Calculated properties

1. WSeS (P-3m1): G0W0 with spin-orbit coupling calculated bandgap 1.33 eV; vs measured: WSeS (P3m1): optical gap 1.84 eV (film, 1 layer, photoluminescence band centre)
2. NaHfO(AsO4) (C2/c): HSE06 calculated bandgap 5.01 eV
3. BeGe2B2O8 (I41/acd): HSE06 calculated bandgap 6.35 eV
4. Ag2ZnSi4H3I3 (P-1): HSE06 calculated bandgap 1.80 eV